Simulation summary

BaMnO2 (space group Ima2)
functional: HSE06
theoretical smallest direct gap: 2.76 eV

Li2PbO2 (space group Pm)
functional: r²SCAN
ρ_calc: 6.04 g/cm^3
cohesion energy: 3.98 eV per atom

MnFeF5 (space group C2)
functional: r2SCAN+U
E_form: -2.76 eV per atom

Lu2CI2 (space group P-3m1)
functional: r2SCAN with spin-orbit coupling
VBM spin splitting (r2SCAN): 0.000 meV
r2SCAN Rashba coefficient αR at the valence band maximum: 0.00 eV Å
CBM spin splitting (r2SCAN): 0.000 meV
Rashba parameter at the conduction band minimum (r2SCAN): 0.00 eV Å
valley splitting at the valence band maximum (r2SCAN): 0.000 meV

LiC4N3 (space group C2/m), no spin
functional: r2SCAN+rVV10
V/N: 13.4 A^3/atom

ScCr2VO6 (space group R3)
functional: r2SCAN+rVV10
net magnetic moment μ: 0.00 μB per atom

SrY2Al2O7 (space group I4/mmm)
functional: HSE06
theoretical band-gap energy: 5.46 eV

Th7Co3 (space group P63mc)
functional: r²SCAN
E_form: -0.14 eV per atom

CsCrCl3 (space group Cmcm)
functional: HSE06
V/N: 29.8 A^3/atom
experiment: CsCrCl3 (P63mc): volume = 28.38 Å³/atom (diffraction)

Mg3Ni2As (space group Fd-3m)
functional: r²SCAN
ρ_calc: 4.80 g/cm^3
decomposition energy (negative if stable): 102 meV per atom
cohesion energy: 3.20 eV per atom
total density of states (TDOS) at EF: 0.19 per eV per atom

LiAg2VO4 (space group I-42m)
functional: HSE06
theoretical smallest direct gap: 3.18 eV

NaBe13 (space group Fm-3c)
functional: r²SCAN
V/N: 9.5 A^3/atom